{"compound": "Zn4OF6", "space_group": "No. 137", "method": "DFT-r2SCAN", "mean atomic volume [Å3/atom]": 10.8}
{"compound": "Li2BaGeTe4", "space_group": "I-42m", "method": "DFT-r2SCAN", "mean atomic volume [Å3/atom]": 32.4}
{"compound": "RbMo3Se3", "space_group": "No. 176", "method": "DFT-r2SCAN", "mean atomic volume [Å3/atom]": 24.7}
{"compound": "Ta5Te2", "space_group": "I4/mmm", "method": "r²SCAN+rVV10", "mean atomic volume [Å3/atom]": 21.1}
{"compound": "Ca2NiPtP2", "space_group": "No. 26", "method": "DFT-r2SCAN", "mean atomic volume [Å3/atom]": 18.8}
{"compound": "InSbS2", "space_group": "No. 166", "method": "r²SCAN+rVV10", "mean atomic volume [Å3/atom]": 24.6}
{"compound": "Hf3Te", "space_group": "No. 129", "method": "r²SCAN+rVV10", "mean atomic volume [Å3/atom]": 23.8}
{"compound": "TaRh5Ga4", "space_group": "R-3m", "method": "DFT-r2SCAN", "mean atomic volume [Å3/atom]": 14.1}
{"compound": "Sr2AuSb", "space_group": "No. 225", "method": "r²SCANh", "mean atomic volume [Å3/atom]": 30.7}
{"compound": "Pb8Ti7GeO24", "space_group": "Pm-3m", "method": "DFT-HSE06", "mean atomic volume [Å3/atom]": 12.0}
{"compound": "Cu48Sn15As", "space_group": "No. 42", "system": "no spin", "method": "DFT-r2SCAN", "mean atomic volume [Å3/atom]": 14.0}
{"compound": "In31SbN32", "space_group": "No. 221", "method": "r²SCANh", "mean atomic volume [Å3/atom]": 12.6}
{"compound": "orthorhombic GdTiO3", "method": "DFT-HSE06", "mean atomic volume [Å3/atom]": 11.8}
{"compound": "Hf3Ru4In", "space_group": "No. 166", "method": "DFT-r2SCAN", "mean atomic volume [Å3/atom]": 16.7}
{"compound": "Fe2AsS3", "space_group": "No. 6", "method": "DFT-r2SCAN", "mean atomic volume [Å3/atom]": 14.2}
{"compound": "GaV2O4", "space_group": "No. 141", "method": "DFT-r2SCAN", "mean atomic volume [Å3/atom]": 10.4}
{"compound": "Ta3Te4Se2", "space_group": "No. 12", "method": "r²SCAN+D4", "mean atomic volume [Å3/atom]": 25.8}
{"compound": "La5B2N6", "space_group": "C2/m", "method": "DFT-r2SCAN", "mean atomic volume [Å3/atom]": 15.6, "lab value": "volume 15.60 Å³/atom (diffraction)"}
{"compound": "Ni3Cu4Zn", "space_group": "No. 12", "method": "DFT-r2SCAN", "mean atomic volume [Å3/atom]": 11.2}
{"compound": "CdZn7Sn8As16", "space_group": "I-4", "method": "HSEsol", "mean atomic volume [Å3/atom]": 25.1}
{"compound": "Zr4Mo7O28(SO4)", "space_group": "No. 1", "method": "r²SCANh", "mean atomic volume [Å3/atom]": 13.0}
{"compound": "Sc3TlB", "space_group": "No. 221", "method": "DFT (LDA)", "mean atomic volume [Å3/atom]": 19.2, "lab value": "volume 18.47 Å³/atom (diffraction)"}
{"compound": "UBr3F", "space_group": "C2/m", "method": "r²SCAN+D4", "mean atomic volume [Å3/atom]": 29.7}
{"compound": "NiRh3B3", "space_group": "No. 62", "method": "DFT-r2SCAN", "mean atomic volume [Å3/atom]": 9.8}
{"compound": "Te2SeO7", "space_group": "No. 31", "method": "r²SCAN+D4", "mean atomic volume [Å3/atom]": 15.2}
{"compound": "YNiCuSi2", "space_group": "No. 119", "method": "DFT-r2SCAN", "mean atomic volume [Å3/atom]": 15.2}
{"compound": "Mn3Al2B2", "space_group": "No. 65", "method": "DFT-r2SCAN", "mean atomic volume [Å3/atom]": 10.9}
{"compound": "Bi12In20TeSe47", "space_group": "P1", "method": "HSEsol", "mean atomic volume [Å3/atom]": 28.6}
{"compound": "SrPd2Al9", "space_group": "No. 141", "method": "DFT-r2SCAN", "mean atomic volume [Å3/atom]": 17.4}
{"compound": "Cu2Al2TeS3", "space_group": "No. 5", "method": "DFT-r2SCAN", "mean atomic volume [Å3/atom]": 20.3}
{"compound": "SnGe4Te4S", "space_group": "R3m", "method": "vdW-DF-cx", "mean atomic volume [Å3/atom]": 26.1}
{"compound": "Ni3Sn-type La3Al", "method": "DFT-r2SCAN", "mean atomic volume [Å3/atom]": 30.9}